{"formula": "BePbSTe", "sg": "R3m, #160", "case": "+2.4% uniaxial strain along [11-20]", "xc": "rev-vdW-DF2", "length of lattice vector a [Å]": 3.380, "length of lattice vector c [Å]": 27.52, "ρ_calc [g/cm3]": 6.731, "average nearest-neighbor distance [Å]": 2.365, "minimum first-shell coordination distance d_min of Pb [Å]": 2.818, "longest Pb–neighbour distance in the first coordination sphere [Å]": 2.818}
{"formula": "ordered SnSe0.25Te0.75", "sg": "P4/mmm, #123", "case": "-3% biaxial strain in the (001) plane", "xc": "DFT (r2SCAN)", "calculated energy gap [eV]": 0.00}
{"formula": "MnFe2Sn", "sg": "P4/mmm, #123", "xc": "SevenNet-l3i5 (machine-learned potential)", "remark": "doubtful: it relaxed to a cell whose proportions differ from the given one's by over 8%", "bulk modulus B_0 [GPa]": 140}
{"formula": "Ni2AgAl", "sg": "Fm-3m, #225", "xc": "PET-OMat-S (machine-learned potential)", "remark": "without LO-TO splitting", "highest phonon wavenumber at q = 0 (without LO–TO splitting) [cm⁻¹]": 265}
{"formula": "MgLaYO4", "sg": "I4mm", "case": "at 6 GPa", "xc": "DFT (r2SCAN)", "remark": "doubtful", "harmonic average of the effective mass of holes over crystal directions [m_e]": 1.725}
{"formula": "ordered W0.5Mo0.5S2", "sg": "P-6m2, #187", "case": "+2% uniaxial strain along [11-20], other dimensions held", "experiment": "unstrained W0.5Mo0.5S2 (alloy, P63/mmc): band gap = 1.4 eV (photoluminescence at ambient conditions)", "xc": "PBE0", "calculated energy gap [eV]": 1.97}
{"formula": "Ti2PtPdSi4", "sg": "Pm, #6", "case": "-3.6% biaxial strain in the (100) plane", "xc": "WC", "density of states within about 0.2 eV of the Fermi energy [states/eV per atom]": 0.433, "elastic strain energy [meV per atom]": 20.28, "mean in-plane stress σ_∥ (positive = tensile) [GPa]": -4.953}
{"formula": "Y4N3F3", "sg": "C2", "xc": "PET-MAD-S 1.6 (machine-learned potential)", "cell volume per atom [A^3/atom]": 15.9}
{"formula": "GeBi2Sb2Se7", "sg": "P3m1, #156", "case": "+1% biaxial strain in the (0001) plane", "xc": "rVV10", "length of lattice vector a [Å]": 4.201, "length of lattice vector c [Å]": 22.30, "ρ_calc [g/cm3]": 6.269, "average nearest-neighbor distance [Å]": 2.906, "minimum first-shell coordination distance d_min of Sb [Å]": 2.866, "longest Sb–neighbour distance in the first coordination sphere [Å]": 3.083}
{"formula": "Co4GeTi", "sg": "P-6m2, #187", "xc": "DFT (PBEsol)", "density of states within about 0.2 eV of the Fermi energy [states/eV per atom]": 1.086, "highest spin magnetic moment among all atomic sites [Bohr magnetons]": 0.003}
{"formula": "Mg2CdCaSe4", "sg": "Cm, #8", "case": "+1% biaxial strain in the (001) plane", "xc": "GLLB-SC", "average electron effective mass [m_e]": 0.24}
{"formula": "MnInO3", "sg": "R3, #146", "case": "at 4 GPa", "experiment": "MnInO3 (P63cm): ordered moment = 3.25 μB (for Mn, at 1.5 K, by neutron diffraction, on a powder)", "xc": "DFT (PBEsol)", "highest spin magnetic moment among all atomic sites [Bohr magnetons]": 3.715}
{"formula": "ZrTaSi2", "sg": "Pmmm, #47", "xc": "DFT (r2SCAN)", "remark": "doubtful: it includes the strain energy of another functional's geometry", "E_f [eV atom⁻¹]": -0.34}
{"formula": "ZrTaNb4N6", "sg": "P3m1, #156", "xc": "DFT (LDA)", "density of states within about 0.4 eV of the Fermi energy [states/eV per atom]": 0.251}
{"formula": "ordered Sc0.5In0.5N", "sg": "C2/m, #12", "case": "+4.5% biaxial strain in the (001) plane", "xc": "DFT (r2SCAN)", "remark": "doubtful", "elastic strain energy [meV per atom]": 43.49}
{"formula": "BaSrRu2O6", "sg": "Imm2, #44", "xc": "SevenNet-0 (machine-learned potential)", "cell volume per atom [A^3/atom]": 13.0}